compound  symmetry  system  experiment  theory  remark  volume [Å³/atom]
Nb$_{8}$Au  I4/mmm, No. 139  -  -  HISS  -  17.7
PbBi$_{2}$S$_{4}$  R$\bar{3}$m, No. 166  (0001) plane strained biaxially by -3%  unstrained PbBi2S4 (Pnma): volume = 25.03 Å³/atom (diffraction)  rev-vdW-DF2  -  25.4
TiSi2-type TiGe$_{2}$  -  +2% uniaxial deformation along [100]  unstrained TiGe2 (Fddd): volume = 15.97 Å³/atom (diffraction)  HISS+SOC  -  15.7
hexagonal CMoN2Ti4  P-6m2  -  -  r²SCAN  -  11.6
Mg$_{3}$Y$_{3}$PtCu$_{2}$  P$\bar{6}$2m, No. 189  under 2 GPa  -  SevenNet-l3i5 (machine-learned potential)  doubtful: it relaxed to a cell whose proportions differ from the given one's by over 8%  21.0
Pt$_{2}$Pd$_{8}$MgInGe$_{2}$  I4/mmm, No. 139  (001) plane strained biaxially by +1.2%  -  SevenNet-l3i5 (machine-learned potential)  -  16.6
InGa$_{3}$Al$_{2}$N$_{6}$  C222, No. 21  (001) plane strained biaxially by -1%  -  r²SCAN  -  11.6
Mg$_{3}$Nb$_{6}$O$_{11}$  P$\bar{3}$m1, No. 164  (10$\bar{1}$0) plane strained biaxially by +0.75%  unstrained Mg3Nb6O11 (P-3m1): volume = 11.80 Å³/atom (diffraction)  HSE  -  11.8